Calculated properties

compound	space group	case	theory	remark	result	experiment
hexagonal close-packed Zr	-	+2% biaxial strain in the (10-10) plane	MACE-MPA-0 (machine-learned potential)	-	cell volume per atom 23.9 Å^3/atom	unstrained Zr (P63/mmc): volume = 23.28 Å³/atom (diffraction)
MoWTi2Si4	Pmm2	-3% biaxial strain in the (001) plane	MACE-MPA-0 (machine-learned potential)	doubtful: it relaxed to a cell whose proportions differ from the given one's by over 8%	cell volume per atom 15.0 Å^3/atom	-
Zn5CaO6	P31m	-	rigid-ion Morse (force field)	-	single-crystal elastic constant C44 36.79 GPa; Poisson's ratio (Voigt–Reuss–Hill average) 0.391; polycrystalline longitudinal elastic wave velocity v_l 5.833 km/s; polycrystalline transverse sound velocity 2.464 km/s; Θ_D (elastic) 357.2 K	-
YSc5N6	P4/mmm	-	GGA-PBEsol	-	enthalpy of formation -2.01 eV atom⁻¹	-
VNb5Ta2N8	P3m1	at 6 GPa	GGA-PBE	-	cell volume per atom 12.6 Å^3/atom	-
marcasite-type OsP2	Pnnm	+2% uniaxial strain along [100]	GW (G0W0 from PBE)	-	calculated minimum direct band gap 1.339 eV	-
hcp Sc	P6_3/mmc	+0.75% biaxial strain in the (10-10) plane	MACE-MPA-0 (machine-learned potential)	-	cell volume per atom 24.6 Å^3/atom	unstrained Sc (P63/mmc): volume = 25.00 Å³/atom (diffraction)
Co3PtSi4	Amm2	+0.5% biaxial strain in the (010) plane	GGA-PBEsol	-	magnetization M 0.16 Bohr magnetons per atom	-
marcasite-type RuAs2	Pnnm	-	GGA-PBE	-	a 5.492 Å; unit cell dimension b 6.248 Å; lattice constant c 3.013 Å; D_calc 8.059 g cm⁻³; mean NN distance 2.468 Å	a = 5.428, b = 6.183, c = 2.969 Å (diffraction, on the paper's own axes), density = 8.364 g/cm³ (loellingite, 298 K)
SnAgAu	R3m	-	GGA-PBEsol	-	electronic density of states near the Fermi level (within about 0.2 eV) 0.333 states/eV per atom	-
Ti2N2O	Cmc21	-	GGA-PBEsol	-	cell volume per atom 16.2 Å^3/atom	-
TiTa2NbC4	R3m	-2% biaxial strain in the (0001) plane	PET-MAD-S 1.6 (machine-learned potential)	-	energy relative to the unstrained structure 11.61 meV/atom; mean biaxial stress (tension positive) -8.809 GPa	-